According to vdW-DF, a Si dopant on an In site (next to 3 P and 1 Sb) in In2Al4P3Sb3 (P3m1) (substitution level 1/8) (remark: doubtful: the moment doesn't fit the electron count, so bands are partly filled on this k-mesh) has a net μ_spin per cell of 0.556 Bohr magnetons and a maximum local spin moment of 0.117 Bohr magnetons.

According to r²SCAN+D3(BJ)-ATM, a neutral vacant Ti site (next to 5 Al, 7 Cu and 4 Ti) in TiCuAl (Amm2) (36-atom simulation cell) has a density of electronic states g(E) within roughly 0.4 eV on either side of the Fermi level of 0.556 states/eV per atom, an electron spin polarization in an energy window around EF of -2.65 %, a net μ_spin per cell of 12.48 Bohr magnetons and a maximum local spin moment of 1.120 Bohr magnetons.

According to LDA (VWN), a nanosheet of Ta2BSe2 (R-3m) (layer number N = 1) has a density of electronic states g(E) within roughly 0.2 eV on either side of the Fermi level of 0.366 states/eV per atom.

According to LDA, VCr4Al (F-43m) has a density of electronic states g(E) within roughly 0.4 eV on either side of the Fermi level of 0.592 states/eV per atom.

According to HSE06, the (100) surface of PdTe5 (P2/m) (15.3 Å film) has a calculated band-gap energy of 0.00 eV.

According to r²SCAN+D3(BJ)+SOC, LaScSe2(11-20) surface (R-3m) (11.9 Å slab) has a density of electronic states g(E) within roughly 0.2 eV on either side of the Fermi level of 0.528 states/eV per atom.

According to PBEsol, a vanadium dopant on a Cr site in A15 Cr3Rh (substitution level 1/24) has a substitutional energy of -0.55 eV.

At the SCAN+rVV10 level, WIr2Al(110) surface (P4/mmm) (10.0 Å slab) shows a density of electronic states g(E) within roughly 0.2 eV on either side of the Fermi level of 0.601 states/eV per atom.

Measurements on undoped PbO (tetragonal, P4/nmm) find a band gap of 1.9 eV (indirect). According to LC-ωPBE, a Mo dopant on a Pb site in alpha-PbO (P4/nmm) (substitution level 1/16) (remark: doubtful) has a calculated maximum bandgap in the neighbourhood of the Fermi energy of 4.232 eV.

Experimentally, MoGe2 (Pnma) has a volume of 15.65 Å³/atom (diffraction). At the rSCAN level, MoGe2 (P6222) shows a mean atomic volume of 15.0 Å³/atom.

At the PBEsol+DMFT level, V3PO7 (R3m) shows a maximum dynamically screened moment of a d shell in the paramagnetic state of 1.953 Bohr magnetons and a largest instantaneous d-shell magnetic moment of 2.163 Bohr magnetons.

According to r²SCAN+rVV10, Mn5Os (P1) has a density of electronic states g(E) within roughly 0.4 eV on either side of the Fermi level of 1.235 states/eV per atom.